DFT results

ZnPbSeTe in R3m
functional: DFT-r2SCAN
volume: 29 Å³/atom

α-titanium in P63/mmc
functional: DFT-r2SCAN
density of states within about 0.2 eV of the Fermi level: 0.902 states/eV per atom
mean Fermi velocity: 3.017 10⁵ m/s
shear modulus (Hill average): 52.69 GPa
Young's modulus (Hill average): 137.5 GPa
elastic constant C11: 188.5 GPa
elastic constant C12: 89.14 GPa
experimental value: shear modulus 44.8 GPa (polycrystal, 298 K), Young's modulus 105 GPa (α, commercially pure), C11 162.4 GPa (single crystal), C12 92 GPa (hcp alpha, single crystal, ultrasonic)

CrCdO2 in Cmmm
functional: DFT-PBE
volume: 13 Å³/atom

CdCl2 in P42/mnm
functional: WC
mean electron mass: 0.31 m_e

Nb4Cr2Ge5 in Ibam
functional: DFT-PBE
largest spin moment on one atom: 1.460 μB

AuPtBa2As2 in P-6m2, +0.75% (11-20) biaxial strain
functional: PET-MAD-S 1.6 (machine-learned potential)
energy relative to the unstrained cell: 0.910 meV/atom
mean in-plane stress, positive in tension: 0.710 GPa

ZrSSe in R3m
functional: GFN1-xTB (tight binding)
remark: doubtful: it relaxed to a cell whose proportions differ from the given one's by over 8%
volume: 22 Å³/atom

SnAuCdLi in F-43m, using the LiInAuSn cell parameters
functional: DFT-PBEsol
density of states within about 0.2 eV of the Fermi level: 0.282 states/eV per atom

Ti2PbBaO6 in Pmm2, -3% (100) biaxial strain
functional: MACE-MPA-0 (machine-learned potential)
energy relative to the unstrained cell: 9.946 meV/atom
mean in-plane stress, positive in tension: -4.137 GPa

GaBAs2 in P-4m2
functional: GW (G0W0 from PBEsol)
calculated smallest direct gap: 1.207 eV

Ta2NaKSe6 in P4/mmm
functional: DFT-PBEsol
density: 5.841 g/cm³
mean distance to the nearest neighbour: 2.723 Å
lattice constant a: 5.036 Å
lattice constant c: 10.06 Å
mean distance from the Se site to its 2 nearest neighbours: 2.517 Å

SnSi5Ge6 in Cm, -0.5% uniaxial strain along [010]
functional: rev-vdW-DF2
remark: doubtful
mean electron mass: 0.27 m_e

MgPb2TeO6 in Fm-3m, +1.5% biaxial strain in the (001) plane, other dimensions held
functional: PET-OMAD-S (machine-learned potential)
energy relative to the unstrained cell: 5.159 meV/atom
mean in-plane stress, positive in tension: 4.056 GPa

InGaTe2 in I4/mcm
functional: PET-OMAD-S (machine-learned potential)
volume: 28 Å³/atom

Ti3CN2 in Immm, +1.2% biaxial strain in the (010) plane
functional: WC
calculated band gap: 0.0 eV

MoW3O12 in P4, -3% biaxial strain in (100), no Poisson relaxation
functional: PET-OMat-S (machine-learned potential)
remark: without LO-TO splitting
top optical phonon: 1051 cm-1

Al6CuNiTi2Co2 in Pmm2
functional: MACE-MPA-0 (machine-learned potential)
lowest optical phonon at the zone centre (negative if imaginary): 81.51 cm⁻¹

Sn2PdPt in P-3m1
functional: DFT-PBE
density: 10.74 g/cm³
mean distance to the nearest neighbour: 2.767 Å
lattice constant a: 4.164 Å
lattice constant c: 5.547 Å
mean distance from the Pd site to its 8 nearest neighbours: 2.783 Å

PbGeSi14 in P-42m
functional: optB88-vdW
remark: doubtful: the gap is so narrow that the bands may be crossed or inverted
calculated band gap: 0.1 eV

WNi in P4/mmm
functional: DFT (LDA)
volume: 13 Å³/atom

Pb2ZrTiO6 (lead zirconate titanate 50/50) in P4/mmm
functional: DFT-PBE
density: 7.953 g/cm³
mean distance to the nearest neighbour: 2.173 Å
lattice constant a: 5.747 Å
lattice constant c: 4.106 Å
mean distance from the Pb site to its 12 nearest neighbours: 2.884 Å

ReSnSe4 in P-3m1
functional: r2SCAN+rVV10
net moment: 0.4 μB/atom

ZrO2 in P42/nmc
functional: DFT-r2SCAN
elastic constant C33: 301.1 GPa
elastic constant C44: 27.54 GPa
Poisson's ratio (Hill average): 0.334
experimental value: Poisson's ratio 0.31 (298 K, partially stabilised with 3 mol% Y2O3)

In2PN in P4/mmm
functional: DFT-PBE
density: 6.547 g/cm³
mean distance to the nearest neighbour: 2.592 Å
lattice constant a: 3.665 Å
lattice constant c: 5.184 Å
mean distance from the In site to its 6 nearest neighbours: 2.592 Å